crystal	space group	system	measured	theory	remark	result
tetragonal Pd8TeS	P-4	(001) plane strained biaxially by -1.6%	-	r²SCAN	-	lattice constant a 5.208 Å; lattice constant c 5.866 Å; density 10.55 g/cm³; mean distance to the nearest neighbour 2.422 Å; shortest distance from S to its first shell of neighbours 2.380 Å; longest distance from S to its first shell of neighbours 2.443 Å
monoclinic PdCu2	C2/m	at 8 gigapascals	-	r²SCAN	-	lattice constant a 7.915 Å; lattice constant b 3.736 Å; lattice constant c 5.120 Å; density 10.62 g/cm³; mean distance to the nearest neighbour 2.523 Å; shortest distance from Pd to its first shell of neighbours 2.516 Å
α-PbBiVO5	-	[001] axis strained uniaxially by -1%	PbBiVO5 (P-1): a = 5.609, b = 7.111, c = 7.298 Å (298 K, X-ray and neutron diffraction, on the paper's own axes)	r²SCAN	doubtful: two programs disagree under PBEsol	lattice constant a 5.938 Å
orthorhombic NaYSeTe	I212121	(001) plane strained biaxially by -1.6%	-	r²SCAN	-	lattice constant a 7.383 Å; lattice constant b 7.438 Å; lattice constant c 10.10 Å; density 3.813 g/cm³; mean distance to the nearest neighbour 2.822 Å; shortest distance from Te to its first shell of neighbours 2.951 Å
YAP (yttrium orthoaluminate)	-	(001) plane strained biaxially by -0.8%	YAlO3 (Pnma): a = 5.33, b = 7.37, c = 5.18 Å (on the paper's own axes); unstrained YAlO3 (Pnma): density 5.37 g/cm³ (298 K, Ce-activated)	r²SCAN	-	lattice constant a 5.283 Å; lattice constant b 7.319 Å; lattice constant c 5.210 Å; density 5.404 g/cm³; mean distance to the nearest neighbour 1.966 Å; shortest distance from Y to its first shell of neighbours 2.253 Å
monoclinic K2CaCl4	C2/m	(010) plane strained biaxially by +1%	-	r²SCAN	-	lattice constant a 13.49 Å; lattice constant b 4.051 Å; lattice constant c 8.579 Å; density 2.110 g/cm³; mean distance to the nearest neighbour 2.864 Å; shortest distance from K to its first shell of neighbours 3.200 Å
monoclinic Al4AsSbBi2	P2/m	at 1 gigapascals	-	GGA-PBEsol	-	lattice constant a 6.772 Å; lattice constant b 3.876 Å; lattice constant c 7.249 Å; density 6.620 g/cm³; mean distance to the nearest neighbour 2.743 Å; shortest distance from Al to its first shell of neighbours 2.649 Å
orthorhombic indium monosulfide (InS)	Pnnm	(100) plane strained biaxially by +1%	InS (Pnnm): a = 4.443, b = 10.642, c = 3.94 Å (diffraction, on the paper's own axes); unstrained InS (Pnnm): density 5.18 g/cm³	r²SCAN	-	lattice constant a 4.608 Å; lattice constant b 10.76 Å; lattice constant c 4.003 Å; density 4.914 g/cm³; mean distance to the nearest neighbour 2.529 Å; shortest distance from S to its first shell of neighbours 2.529 Å
orthorhombic WAlO4	Cmmm	[001] axis strained uniaxially by -1.5%	unstrained WAlO4 (C2/m): density 7.69 g/cm³ (single crystal)	r²SCAN	-	lattice constant a 6.346 Å; lattice constant b 6.675 Å; lattice constant c 2.785 Å; density 7.737 g/cm³; mean distance to the nearest neighbour 1.893 Å; shortest distance from O to its first shell of neighbours 1.882 Å
tetragonal Cs2MoOBr5	I4mm	(001) plane strained biaxially by +3%	-	HSE	-	lattice constant a 7.969 Å; lattice constant c 10.60 Å; density 3.836 g/cm³; mean distance to the nearest neighbour 2.672 Å; shortest distance from Cs to its first shell of neighbours 3.876 Å; longest distance from Cs to its first shell of neighbours 4.064 Å
tetragonal Y4Au3Zn	P4/mmm	-	-	r²SCAN	-	lattice constant a 3.591 Å; lattice constant c 14.22 Å; density 9.164 g/cm³; mean distance to the nearest neighbour 3.089 Å
Sn4Pb	I4/m	-	-	GGA-PBEsol	-	lattice constant a 7.329 Å; lattice constant c 5.069 Å; density 8.320 g/cm³; mean distance to the nearest neighbour 3.237 Å; mean distance from Pb to its 12 nearest neighbours 3.393 Å
YLu5WO12	P1	-	-	r²SCAN	-	lattice constant a 6.322 Å; lattice constant b 6.344 Å; lattice constant c 6.358 Å; density 9.081 g/cm³; mean distance to the nearest neighbour 2.069 Å
rhombohedral InAl4SbAs4	R3m	-	-	HSE	-	lattice constant a 4.145 Å; lattice constant c 50.88 Å; density 4.239 g/cm³; mean distance to the nearest neighbour 2.496 Å; shortest distance from Sb to its first shell of neighbours 2.598 Å; longest distance from Sb to its first shell of neighbours 2.659 Å
orthorhombic InAlAsSb	Pmm2	[010] axis strained uniaxially by -1.2%	-	r²SCAN	-	lattice constant a 4.319 Å; lattice constant b 4.287 Å; lattice constant c 12.30 Å; density 4.937 g/cm³; mean distance to the nearest neighbour 2.614 Å; shortest distance from As to its first shell of neighbours 2.512 Å
rhombohedral Mg2Cu3S4Te	R3m	[0001] axis strained uniaxially by -3%	-	r²SCAN	-	lattice constant a 3.876 Å; lattice constant c 47.71 Å; density 3.973 g/cm³; mean distance to the nearest neighbour 2.325 Å; shortest distance from Te to its first shell of neighbours 2.711 Å; longest distance from Te to its first shell of neighbours 2.811 Å